{"formula": "Tl3PS4", "sg": "Pnma", "xc": "HSE06+D3", "calculated least direct gap [eV]": 2.54, "experiment": "band gap 2.0 eV (from S K emission and absorption edges, error 0.2 eV, X-ray emission and absorption)"}
{"formula": "rock-salt MgS", "sg": "Fm-3m", "xc": "revTPSS", "isotropic shear modulus [GPa]": 55.1, "isotropic Young's modulus [GPa]": 133, "isotropic Poisson's ratio": 0.211, "elastic constant C11 [GPa]": 150, "elastic constant C12 [GPa]": 40.5, "elastic constant C13 [GPa]": 40.5}
{"formula": "monoclinic Cu2GeS3", "sg": "Cc", "xc": "B3LYP", "calculated least direct gap [eV]": 1.39, "experiment": "band gap 1.59 eV (exciton photoluminescence)"}
{"formula": "KF", "sg": "Fm-3m", "xc": "r²SCAN+rVV10", "elastic constant C33 [GPa]": 85.6, "elastic constant C44 [GPa]": 11.7, "elastic constant C66 [GPa]": 11.7, "experiment": "C44 12.5 GPa (rocksalt)"}
{"formula": "Mg3Sb2", "sg": "P-3m1", "xc": "DFT (PBE)", "volume [Å³ per atom]": 26.6, "experiment": "volume 26.18 Å³/atom (diffraction)"}
{"formula": "alpha-CuN3", "case": "structure from r2SCAN relaxation", "xc": "r²SCAN with independent particles and G0W0's gap, at long wavelengths", "birefringence": 1.07}
{"formula": "CoBr2", "sg": "P-3m1", "xc": "HSEsol", "spin moment of Co [μB]": 2.65, "experiment": "ordered moment 2.8 μB (hexagonal, for Co, neutron diffraction)"}
{"formula": "wolframite-type FeWO4", "xc": "r²SCAN+D4", "volume [Å³ per atom]": 11.0, "experiment": "volume 11.13 Å³/atom (diffraction)"}
{"formula": "rock-salt NaBr", "sg": "Fm-3m", "case": "geometry optimized at the r²SCAN-D4 level", "xc": "r2SCAN meta-GGA", "remark": "of the electrons alone, at long wavelengths", "refractive index": 1.65, "birefringence": 0.000, "experiment": "refractive index 1.6412 (B1, at 589 nm)"}
{"formula": "GdScO3", "sg": "Pnma", "case": "structure from r2SCAN relaxation", "xc": "HSE06 hybrid DFT", "remark": "on the structure from r²SCAN, of the electrons alone, at long wavelengths", "refractive index": 2.05, "birefringence": 0.0490, "experiment": "GdScO3 (Pnma): refractive index 2.17 (film, ellipsometry at 400 nm)"}
{"formula": "orthorhombic PtSi", "sg": "Pnma", "xc": "MS2", "lattice constant a [Å]": 5.575, "lattice constant b [Å]": 3.602, "lattice constant c [Å]": 5.906, "experiment": "a = 5.61, b = 3.6, c = 5.95 Å (powder, X-ray diffraction, on the paper's own axes)"}
{"formula": "WOCl4", "sg": "I4", "xc": "PBE+U", "remark": "without LO-TO splitting", "highest zone-center phonon frequency [cm⁻¹]": 799}
{"formula": "Ba2ZnV2O8", "sg": "P2_1/c", "xc": "B3LYP", "calculated band gap [eV]": 5.40}
{"formula": "CsCl-type HoRh", "xc": "vdW-DF3-opt2", "formation energy [eV per atom]": -0.93, "experiment": "formation enthalpy -174 kJ/mol (298 K, high temperature calorimetry)"}
{"formula": "Y5Si3", "sg": "P63/mcm", "xc": "MS2", "formation energy [eV per atom]": -0.74}
{"formula": "CdCl2-type CoCl2", "sg": "R-3m", "xc": "HSEsol", "remark": "in its own antiferromagnetic order", "net magnetic moment [μB per atom]": 0.00}
{"formula": "strontianite (SrCO3)", "xc": "HSE06+D3", "calculated least direct gap [eV]": 6.51}
{"formula": "Ba3Dy2P4S16", "sg": "Pbcn", "xc": "vdW-DF-cx", "remark": "4f levels left out", "calculated band gap [eV]": 2.25}
{"formula": "A15 V3Sn", "sg": "Pm-3n", "xc": "revPBE+D3", "calculated band gap [eV]": 0.00, "experiment": "band gap 0 eV (a metal, no gap)"}
{"formula": "W10O29", "sg": "P2/m", "xc": "revPBE", "lattice constant a [Å]": 12.314, "lattice constant b [Å]": 3.813, "lattice constant c [Å]": 24.021, "cell angle β [degrees]": 94.71, "experiment": "a = 12.08, b = 3.782, c = 23.62 Å (polycrystal, powder X-ray diffraction, on the paper's own axes)"}
{"formula": "MoBr3", "sg": "Pmmn", "xc": "r2SCAN meta-GGA", "remark": "in its own antiferromagnetic order", "net magnetic moment [μB per atom]": 0.00}
{"formula": "Ir2S3", "sg": "Pbcn", "xc": "PBE+D3", "formation energy [eV per atom]": -0.46, "experiment": "formation enthalpy -58.4 kcal/mol, or -0.506 eV/atom (298 K)"}
{"formula": "NbSe3", "sg": "P2_1/m", "xc": "revTPSS", "net magnetic moment [μB per atom]": 0.00}
{"formula": "tetragonal TlInSe2", "xc": "BEEF-vdW, Reuss's bound, as under hydrostatic pressure", "bulk modulus [GPa]": 21}
{"formula": "orthorhombic Ca2Ge", "case": "structure from r2SCAN relaxation", "xc": "DD-r²SCANH with spin-orbit coupling", "calculated band gap [eV]": 0.87}
{"formula": "scheelite-type BaMoO4", "xc": "r²SCAN+D4", "volume [Å³ per atom]": 16.6, "experiment": "volume 16.67 Å³/atom (298 K, diffraction)"}
{"formula": "NaI", "sg": "Fm-3m", "xc": "r2SCAN meta-GGA", "volume [Å³ per atom]": 33.7, "experiment": "volume 33.90 Å³/atom (diffraction)"}
{"formula": "K3CdB5O10", "sg": "P2_1/c", "xc": "revPBE", "remark": "it relaxed far from the starting structure", "lattice constant a [Å]": 8.065, "lattice constant b [Å]": 20.001, "lattice constant c [Å]": 8.680, "cell angle β [degrees]": 121.05}
{"formula": "Ni2TiAl", "sg": "Fm-3m", "xc": "r²SCAN0", "lattice constant a [Å]": 5.824, "experiment": "a = 5.85 Å (L2_1 (Heusler))"}
{"formula": "CoGa3", "sg": "P4_2/mnm", "xc": "vdW-DF3-opt2", "formation energy [eV per atom]": -0.25, "experiment": "formation enthalpy -117.6 kJ/mol (powder, 298 K, direct synthesis calorimetry)"}
{"formula": "Pd2HfGa", "sg": "Fm-3m", "xc": "r2SCAN meta-GGA", "lattice constant a [Å]": 6.370}
{"formula": "monoclinic Cu2SnS3", "xc": "optB88-vdW", "volume [Å³ per atom]": 20.6, "experiment": "volume 20.11 Å³/atom (diffraction)"}